Compound  Space group  System  Functional  Average volume per atom [Å³ per atom]  experiment
WRu3Si2  P4/mmm, tetragonal  -  r²SCAN  13.1  -
alpha-rhombohedral B  -  under an applied pressure of 7.5 GPa  r²SCAN  7.0  B (R-3m) at ambient pressure: volume = 7.32 Å³/atom (diffraction)
LaNaOSe  P4/nmm  -  r2SCAN+D3(BJ)  20.9  -
ZrTiSi  P-62m, hexagonal  -  GGA-PBEsol  17.2  -
NiSi  Pmmn  -  HSE  11.3  NiSi (Pnma): volume = 12.10 Å³/atom (diffraction)
VZn2Al  C2/m, monoclinic  -  r2SCAN+SOC  13.7  -
MgY2Zn  Fm-3m, cubic  -  optB86b-vdW  24.3  -
TiPdRhGa  I-4m2, tetragonal  -  r²SCAN  14.4  -
GaAl2N2P  P2_1, monoclinic  -  PET-OMAD-S (machine-learned potential)  13.3  -
Ti2Pt  I4/mmm, tetragonal  -  HSE  15.7  -
Ir4Pt  I4/m  -  r²SCAN  14.4  -
FrCsAgTlCl6  F-43m, cubic  -  r²SCAN  30.0  -
Mo2B  P-31m, trigonal  -  r²SCAN  13.1  Mo2B (I4/mcm): volume = 12.15 Å³/atom (diffraction)
CdTaN2  P4/mmm, tetragonal  -  rMS-RPBEl  11.8  -
CaRh2P2  I4/mmm, tetragonal  -  LDA  15.0  -
Cu3S2Se  R3m  -  LDA  17.2  -
YTiPt  P4/nmm, tetragonal  -  rMS-RPBEl  21.7  -
Zn2InNO2  Cmc2_1, orthorhombic  -  MACE-MPA-0 (machine-learned potential)  13.6  -
MoV2C2  R-3m, rhombohedral  -  r²SCAN  10.7  -
Hf2ZrN  Cmmm, orthorhombic  under uniaxial strain of +1.2% in the [010] direction  GGA-PBEsol  17.3  -
ScGaAlN3  Imm2, orthorhombic  under an applied pressure of 5 GPa  LDA  9.3  -
HgZnCdSe3  Cc, monoclinic  -  PET-OMat-S (machine-learned potential)  27.9  -
Ba5Sb2OTe  P4/mmm, tetragonal  -  HSE  38.5  -
MgIrZn  Imma, orthorhombic  -  optB86b-vdW  15.8  -